With GGA-PBEsol, we obtain for HgGa2S4 in Aem2 an electron effective mass of 0.17 m0. With PBE+D3(BJ), we obtain for HgCd3Te4 in No. 6 a mean atomic volume of 34.8 Å³ per atom. With GW (G0W0 from PBEsol), we obtain for Ga4SeS3 in P3m1 (+1.6% biaxial strain in the (0001) plane) a computed lowest direct band-gap energy E_dir of 1.873 eV. In experiments on BeO (P63mc), the volume is 6.90 Å³/atom (diffraction). With AM05, we obtain for α-beryllium monoxide a mean atomic volume of 6.9 Å³ per atom.